Computed values

Crystal; Symmetry; Case; Method; Remark; Result; measured
antifluorite Be2Si; -; -; PET-OMAD-S (machine-learned potential); without LO-TO splitting; highest zone-center phonon frequency 463 cm⁻¹; -
monoclinic LuO2; C2/m; -; r2SCAN; -; "mean electronic relative permittivity 3.973; long-wavelength refractive index (mean over directions) 1.993"; -
Pb2CdSe2Te; P-3m1; -; r2SCAN; -; hole mass (harmonic mean over directions) 0.510 m_e; -
tetragonal ordered Hf0.75Zr0.25N; P4/mmm; -; SCAN; -; density of states within about 0.2 eV of the Fermi level 0.286 states/eV per atom; -
monoclinic CGeSi2; Cm; -; PBEsol; -; formation energy 0.30 eV per atom; -
β-BeO; -; under biaxial strain of +1% in the (110) plane; evGW@r2SCAN; -; calculated smallest direct gap 10.91 eV; unstrained BeO (wurtzite, P63mc): band gap = 10.6 eV
orthorhombic AgAl2Cu2Pt3; Fmmm; -; PBEsol; doubtful: the cell and its end members may not have kept one structure; energy of mixing from Pt2CuAl and Ag2CuAl in the P4/mmm structure -1.593 meV/atom; -
chalcopyrite CdGeP2; -; under biaxial strain of +1% in the (001) plane; PBEsol; -; calculated smallest direct gap 0.735 eV; unstrained CdGeP2 (I-42d): band gap = 1.8 eV
rhombohedral ordered In0.8Ga0.2P0.6Sb0.4; R3m; under biaxial strain of +1.6% in the (11-20) plane; r2SCAN+D4; -; calculated band gap 0.00 eV; -
tetragonal ordered Ga0.2Al0.8P; I-4; -; r2SCAN; doubtful; mean electron effective mass 0.33 electron masses; -
rhombohedral Al4As4CdS; R3m; -; r2SCAN0; -; calculated smallest direct gap 3.362 eV; -
ZrTi3N2S2; P3m1; -; optB88-vdW; -; volume 13.0 Å³ per atom; -
tetragonal AlCr2Mn3; P4/mmm; 10 GPa; PET-OMat-S (machine-learned potential); -; volume 11.0 Å³ per atom; -
TaNbRu4Pt2; I4/mmm; -; HSE06; without LO-TO splitting; highest zone-center phonon frequency 255 cm⁻¹; -
kesterite Ag2CdS4Sn; -; -; WC; doubtful: it includes the strain energy of another functional's geometry; formation energy -0.36 eV per atom; Ag2CdS4Sn (phase not stated): formation enthalpy = -383.3 kJ/mol (298 K)
tetragonal OSeZr; P4/nmm; -; PBEsol; -; volume 14.6 Å³ per atom; -